Q: What does PBE+D3(BJ) give for trigonal Hf1 S2 Se2 Ti1 [#156]?
A: The mean atomic volume is 21.2 A^3/atom.

Task: estimate the GFN1-xTB (tight binding) result for 27R-SiC [#160].
Answer: mean atomic volume 11.3 A^3/atom
In experiments on SiC (R3m), the volume is 10.34 Å³/atom (27-layer polytype, diffraction).

Q: What does WC give for rock-salt CsI?
A: The mean atomic volume is 56.3 A^3/atom.
Experiment gives CsI (Pm-3m) a volume of 47.62 Å³/atom (diffraction).

Task: estimate the PBE+D4 result for KLi6BiO6 [R-3m] (+0.5% uniaxial strain along [1-100]).
Answer: mean atomic volume 11.0 A^3/atom
When unstrained KLi6BiO6 (R-3m) is measured, the volume is 10.65 Å³/atom (293 K, diffraction).

Q: What does PBE give for trigonal C3 Hf1 Ta1 V1 [#164] (-0.8% uniaxial strain along [0001])?
A: The mean atomic volume is 10.9 A^3/atom.

Task: estimate the PET-OMAD-S+D3(BJ) (machine-learned potential) result for Ba2ZrPbO6 [P4/mmm] (+1.5% uniaxial strain along [001]).
Answer: mean atomic volume 15.0 A^3/atom

Q: What does PET-OMat-S (machine-learned potential) give for monoclinic Hf1 Ni1 Si4 Ti2 [#6] (-2% biaxial strain in the (010) plane)?
A: The mean atomic volume is 14.5 A^3/atom.

Task: estimate the LDA result for pyrite-type ZnSe2 [Pa-3].
Answer: mean atomic volume 19.9 A^3/atom

Task: estimate the SevenNet-l3i5 (machine-learned potential) result for monoclinic ordered TiSi$_{0.75}$Ge$_{0.25}$ [#10] (+0.8% uniaxial strain along [001]) (remark: doubtful).
Answer: mean atomic volume 15.0 A^3/atom

Task: estimate the GFN1-xTB (tight binding) result for orthorhombic Al1 Co2 Ni2 Si7 [#42].
Answer: mean atomic volume 14.5 A^3/atom

Task: estimate the PET-OMAD-S (machine-learned potential) result for orthorhombic O6 Si2 Sn1 [#21].
Answer: mean atomic volume 16.2 A^3/atom

Q: What does PBE+D3(BJ) give for monoclinic Bi2 Cl8 S2 Zn3 [#12]?
A: The mean atomic volume is 23.8 A^3/atom.